First-principles data

- Zr35N36 (P-6m2): r²SCAN V/N 12.2 Å^3/atom
- C8 Ti12 Tl5 (R3m): r²SCAN V/N 14.0 Å^3/atom
- Hf1 O3 Pb1 (R-3c): r²SCAN V/N 13.9 Å^3/atom [experiment: Hf1 O3 Pb1 (Pbam): volume 14.12 Å³/atom (diffraction)]
- B5 V2 (C2/m): r²SCAN V/N 7.6 Å^3/atom